At the r2SCAN level, the (10-10) surface of SrTa4O11 in P6322 (ending in 2 O over 2 O and 2 Ta, from the bulk band edges) shows an electron affinity of 3.05 eV.
At the r2SCAN+rVV10 level, the (001) HgAg2GeTe2S2 surface in #5 (outermost layer a half layer of Hg, subsurface Te, from the bulk band edges) shows an electron affinity of 4.76 eV.
According to r2SCAN, the (010) GdP5 surface in #11 (outermost layer GdP, subsurface P, from the bulk band edges) has an electron affinity of 4.07 eV.
At the r2SCAN level, the (001) surface plane of NaLiCO3 (sodium lithium carbonate) in #1 (outermost layer Na, subsurface O, from the bulk band edges) shows an electron affinity of -0.45 eV.
At the r2SCAN level, the (100) high-temperature WLa2O6 surface (outermost layer 2 O, subsurface O, La and W, from the bulk band edges) shows an electron affinity of 2.97 eV.
At the r2SCAN level, the (100) Cu2BaO2 surface in #141 (outermost layer a half layer of Cu, subsurface BaCuO2, from the bulk band edges) shows an electron affinity of 1.87 eV.
At the r2SCAN level, the (101) PtLa2BaO5 surface in #127 (outermost layer La, subsurface 2 O, from the bulk band edges) shows an electron affinity of 1.10 eV.
At the HSE06 level, the (001) Ba4MgC4N8F2 surface in #14 (outermost layer N (out of BaN2), subsurface C, BaN and MgF2, from the bulk band edges) shows an electron affinity of 0.58 eV.
At the r2SCAN level, the (110) CdMgGe2P4 surface in #82 (outermost layer P, subsurface CdGe, from the bulk band edges) shows an electron affinity of 3.85 eV.
At the r2SCAN+rVV10 level, the (100) surface of CsSnSe3 in P-1 (ending in Se over CsSnSe, from the bulk band edges) shows an electron affinity of 4.07 eV.
At the HSE06 level, the (0001) surface plane of Mg2SiO4 (dimagnesium silicate) in #164 (outermost layer a half layer of Mg, subsurface O, from the bulk band edges) shows an electron affinity of -1.40 eV.
According to HSE06, the (201) alpha-germanium(II) selenide surface (outermost layer Se, subsurface Se and 2 Ge, from the bulk band edges) has an electron affinity of 4.06 eV. When GeSe (Pnma) is measured, the electron affinity is 4.27 eV (ionisation energy less the band gap).
According to HSE06, the (10-1) PrKSiS4 surface in #4 (outermost layer Pr, subsurface S, from the bulk band edges) (remark: 4f levels left out) has an electron affinity of 2.10 eV.
At the HSE06 level, the (001) KDy(C2O4)(SO4)·H2O surface in #14 (outermost layer O, subsurface 2 H (out of DyH2), O, S, 2 O, O, Dy (out of DyH2) and O, from the bulk band edges) (remark: 4f levels left out) shows an electron affinity of 3.82 eV.
At the HSE06 level, the (051) Cu2SiO3 surface in #44 (outermost layer CuO, subsurface a half layer of O and Si, from the bulk band edges) shows an electron affinity of 3.98 eV.
At the r2SCAN level, the (101) surface of K2H7P3O9 in P-1 (ending in H (out of HO) over O, H, HO, P, O (out of HO) and P, from the bulk band edges) shows an electron affinity of -0.01 eV.